First-principles data

With PET-MAD-S 1.6 (machine-learned potential), we obtain for IrCoGe [P63/mmc, #194] (under 6 GPa) a volume per atom of 12 Å^3/atom. Calculations on ordered Ba0.5Sr0.5TiO3 [P4mm, #99] ((110) plane strained biaxially by +2%) with rigid-ion Morse (force field) (remark: doubtful) yield a volume per atom of 13 Å^3/atom. Calculations on WS2 [P63/mmc] (+1.5% uniaxial strain along [1-100]) with DFT-LDA yield a volume per atom of 17 Å^3/atom. In experiments on unstrained WS2 (P63/mmc), the volume is 17.68 Å³/atom (diffraction). Calculations on RbBr2F [P4/mmm, #123] with DFT (PBEsol) yield a volume per atom of 29 Å^3/atom. With DFT-LDA, we obtain for GeBi2Sb2Te7 [P3m1, #156] a volume per atom of 31 Å^3/atom. With Stillinger-Weber (force field), we obtain for Hg3Zn3SeTe5 [P3m1] a volume per atom of 30 Å^3/atom. Calculations on ordered Ge0.5Sn0.5O [P4/nmm, #129] with DFT-LDA yield a volume per atom of 15 Å^3/atom. With PBE+D3(BJ), we obtain for Mo3VS4Se4 [P3m1, #156] a volume per atom of 18 Å^3/atom. Calculations on Zr3Ag3Hg2 [Pmm2, #25] with PET-OMat-S (machine-learned potential) yield a volume per atom of 21 Å^3/atom. With DFT (PBE), we obtain for tetragonal tungsten(VI) oxide [P4/nmm, #129] a volume per atom of 14 Å^3/atom. Experiment gives it a volume of 13.83 Å³/atom (diffraction). With MACE-MPA-0 (machine-learned potential), we obtain for TlGaSeTe [Fmmm, #69] a volume per atom of 31 Å^3/atom. With rev-vdW-DF2, we obtain for TaW3S7Se [P3m1, #156] a volume per atom of 19 Å^3/atom. With DFT (PBEsol), we obtain for Li3Cd [Fm-3m, #225] a volume per atom of 18 Å^3/atom. Calculations on Zr4O7S [Pmm2, #25] with MACE-MPA-0 (machine-learned potential) yield a volume per atom of 13 Å^3/atom. With MS2, we obtain for ordered WTiSi1.5Ge0.5 [Pmm2, #25] a volume per atom of 15 Å^3/atom. With DFT (PBEsol), we obtain for pyrite-type nickel disulfide ((001) plane strained biaxially by +1%) a volume per atom of 14 Å^3/atom. As measured, unstrained NiS2 (Pa-3) has a volume of 15.24 Å³/atom (135 K, diffraction).